compound; symmetry; case; functional; remark; result; measured
perovskite-type Rh3ScB; -; -; DFT (r2SCAN); -; D(E) averaged from about 0.2 eV below to about 0.2 eV above E_F 0.619 states/eV per atom; -
HfPdPtAl; F-43m; -; DFT (LDA); -; "D(E) averaged from about 0.2 eV below to about 0.2 eV above E_F 0.537 states/eV per atom; Fermi velocity averaged over the Fermi surface 5.032 10⁵ m/s"; -
C4H4S2; P2_1, no. 4; -; rVV10; doubtful: two programs disagree under rVV10; hole effective mass (harmonic mean over directions) 3.269 mₑ; -
Ni4Pd3Pt; I4/mmm, no. 139; -; hybrid DFT (HSE06); -; "D(E) averaged from about 0.2 eV below to about 0.2 eV above E_F 0.402 states/eV per atom; spin polarization near the Fermi level -49.93 %; maximum local spin moment 1.287 μ_B"; -
AlGa2ZnBa; I-4m2, no. 119; -; PET-MAD-S 1.6 (machine-learned potential); -; "shear modulus (VRH average) 37.60 GPa; Hill Young's modulus E_H 90.51 GPa; elastic constant C11 101.3 GPa; elastic constant C12 19.24 GPa; elastic constant C13 34.35 GPa; elastic constant C33 79.81 GPa"; -
Al3Fe2Ce; P6/mmm, no. 191; -; DFT (r2SCAN); doubtful; magnetic moment 0.00 μ_B/atom; -
Al6CuRh5; Cmmm, no. 65; -; optB86b-vdW; -; D(E) averaged from about 0.4 eV below to about 0.4 eV above E_F 0.387 states/eV per atom; -
NbCu7; Fm-3m; -; AM05; -; magnetic moment 0.20 μ_B/atom; -
Cs4AsI; Imma, no. 74; -; DFT-PBEsol; -; V/N 55.5 Å3/atom; -
NiSc2Cd; P4/mmm, no. 123; -; DFT (r2SCAN); -; V/N 18.8 Å3/atom; -
LiTaO3; Pnma; at 3 GPa; DFT (r2SCAN); doubtful; hole effective mass (harmonic mean over directions) 3.512 mₑ; -
Ga7P2As3Sb2; Cm, no. 8; under an applied pressure of 2 GPa; DFT-PBEsol; -; theoretical energy gap 0.25 eV; -
Sn2Pb2SeTe3; Cmmm; at 3 GPa; hybrid DFT (HSE06); -; V/N 30.2 Å3/atom; -
V2MgO5; Cmcm, no. 63; under an applied pressure of 12 GPa; HSE06+BSE; -; lowest direct exciton binding energy 2.435 eV; -
Ru8Ge; I4/mmm, no. 139; -; AM05; -; D(E) averaged from about 0.2 eV below to about 0.2 eV above E_F 0.887 states/eV per atom; -
Zn2BaCs2Se4; C2/m, no. 12; -; DFT-PBEsol; -; E_f -1.18 eV per atom; -
ZnLa3N; P4/mmm, no. 123; -; SevenNet-0 (machine-learned potential); -; lowest ω_opt(Γ) (< 0 if imaginary) 62.58 1/cm; -
In2AgBr7; R-3m, no. 166; -; DFT (r2SCAN); -; "calculated density 5.051 g/cm^3; average nearest-neighbor distance 2.735 angstrom; a-axis length 5.290 angstrom; lattice constant c 36.50 angstrom; mean first-shell distance ⟨R⟩ for the Br site 3.247 angstrom"; -
Mn2LaGeSi; I4mm, no. 107; +1.5% isotropic strain within the (001) plane; AM05; -; "D(E) averaged from about 0.2 eV below to about 0.2 eV above E_F 0.637 states/eV per atom; spin polarization near the Fermi level -18.06 %; maximum local spin moment 1.840 μ_B"; -
SnReSe4; C2/m; -; hybrid DFT (HSE06); -; "D(E) averaged from about 0.2 eV below to about 0.2 eV above E_F 0.241 states/eV per atom; spin polarization near the Fermi level 39.65 %; maximum local spin moment 2.080 μ_B"; -
PtNiSi4; P2_12_12, no. 18; -; rMS-RPBEl; -; V/N 14.7 Å3/atom; -
zirconium trisulphide; Cmcm, no. 63; under an applied pressure of 1.5 GPa; r2SCAN+D3(BJ); doubtful; hole effective mass (harmonic mean over directions) 1.840 mₑ; ZrS3 (P21/m) at ambient pressure: hole mass = 0.49 m_e (along a, nano-ARPES)
Al5Ni4Ti; P4/mmm, no. 123; -1% isotropic strain within the (001) plane; DFT (LDA); -; D(E) averaged from about 0.2 eV below to about 0.2 eV above E_F 0.500 states/eV per atom; -
Mn3HgSe3Te; P3m1, no. 156; alternating spin-up and spin-down (11-20) planes; DFT-PBEsol; -; V/N 25.7 Å3/atom; -
Co2Zr2Y; I4/mmm, no. 139; -; MACE-MPA-0 (machine-learned potential); -; lowest ω_opt(Γ) (< 0 if imaginary) 78.48 1/cm; -
n-decane (C10H22); -; under an applied pressure of 2 GPa; rVV10; -; CBM effective mass 0.78 mₑ; -
AuNa3S2; R32, no. 155; -; HSE12s; -; "theoretical minimum direct band gap 3.314 eV; hole effective mass (harmonic mean over directions) 1.589 mₑ"; -
K5HBr4; R-3m; -; hybrid DFT (HSE06); -; theoretical energy gap 4.19 eV; -
Ni2Mn; Pnma, no. 62; -; DFT (r2SCAN); -; "D(E) averaged from about 0.4 eV below to about 0.4 eV above E_F 0.802 states/eV per atom; spin polarization near the Fermi level -10.10 %; maximum local spin moment 3.642 μ_B"; -
In5Ga3Se8; P3m1; -; rSCAN; -; theoretical minimum direct band gap 0.860 eV; -
CrSi2; P4/mmm; -; RPA@PBEsol; "not the ground state; doubtful: it includes the strain energy of another functional's geometry"; E_f -0.06 eV per atom; CrSi2 (P6222): formation enthalpy = -23.1 kcal/mol (298 K)
Ni8Pt3Fe; P2/m, no. 10; -; EAM (force field); without LO-TO splitting; maximum zone-center phonon frequency (no LO-TO splitting) 285 1/cm; -